Benchmark for C7H11NO3S (Cc)

Volume: experiment: 8.60 Å³/atom (150 K, diffraction) | calculated: r2SCAN+rVV10 8.2 Å³/atom